Simulation summary

WSTe (P-6m2) by optB88-vdW → volume 22.4 Å³ per atom
GeSiCSn (Pmn21), +3% uniaxial strain along [100] by rSCAN → density of electronic states g(E) within roughly 0.2 eV on either side of the Fermi level 0.250 states/eV per atom
CoBrCl, isolated sheet by HSEsol (remark: doubtful: the run may have ended in a false, metastable or unconverged electronic or spin state) → electron affinity χ 4.55 eV
SnSiGe2 (P-4m2) by GGA-PBEsol → shear modulus (VRH average) 40.55 GPa, Young's modulus (Voigt–Reuss–Hill average) 100.3 GPa, elastic stiffness constant C11 121.9 GPa, elastic stiffness constant C12 25.92 GPa, elastic stiffness constant C13 43.26 GPa, elastic stiffness constant C33 104.3 GPa
hexagonal close-packed Ru by LDA (remark: doubtful) → density of electronic states g(E) within roughly 0.2 eV on either side of the Fermi level 0.805 states/eV per atom
Nb6AlAs (Pm-3) by GGA-PBEsol → D_calc 8.207 g/cm3, mean NN distance 2.622 angstrom, a-axis lattice constant 5.110 angstrom, mean bond length between the As site and its 12 nearest neighbours 2.854 angstrom
PdCoO₂ delafossite, +2.4% uniaxial strain along [11-20], other dimensions held by GGA-PBE → E_strained − E_unstrained 4.979 meV atom⁻¹, uniaxial tensile stress (negative in compression) 6.575 GPa
Cu₆TaNbTe₈ (P4̄2m) by PET-OMAD-S (machine-learned potential) → volume 25.3 Å³ per atom
Fe2PtPd (Cmmm) by SevenNet-0 (machine-learned potential) → lowest q = 0 optical phonon frequency ν_opt (minus sign if imaginary) -45.16 cm^-1
WMoIrPt (Pmm2) by SevenNet-0 (machine-learned potential) → enthalpy of formation -0.40 eV/atom
VSeTe, isolated sheet by MACE-MPA-0 (machine-learned potential) → enthalpy of formation -0.53 eV/atom
CoIr₂NiSi₄ (Pm), -1% biaxial strain in the (001) plane by GGA-PBE → a-axis lattice constant 5.252 angstrom, lattice parameter b 3.291 angstrom, c 6.141 angstrom, D_calc 9.612 g/cm3, mean NN distance 2.346 angstrom, minimum first-shell coordination distance d_min of Si 2.308 angstrom
In2GaAlO6 (P-6m2), +2% biaxial strain in the (0001) plane by r²SCAN → lowest q = 0 optical phonon frequency ν_opt (minus sign if imaginary) 92.65 cm^-1
YSc4N5 (Immm), -2% biaxial strain in the (100) plane by PET-MAD-S 1.6 (machine-learned potential) → volume 11.6 Å³ per atom
Li₂Eu (Fd3̄m) by PET-OMat-S (machine-learned potential) → shear modulus (VRH average) 5.42 GPa, Young's modulus (Voigt–Reuss–Hill average) 14.62 GPa, elastic stiffness constant C11 22.04 GPa, elastic stiffness constant C12 13.21 GPa, elastic stiffness constant C44 6.22 GPa, Poisson's ratio νH in the Hill approximation 0.349
stannite Cu₂CdSnSe₄ by CHGNet 0.3.0 (machine-learned potential) → volume 25.4 Å³ per atom [experiment: volume = 24.26 Å³/atom (diffraction)]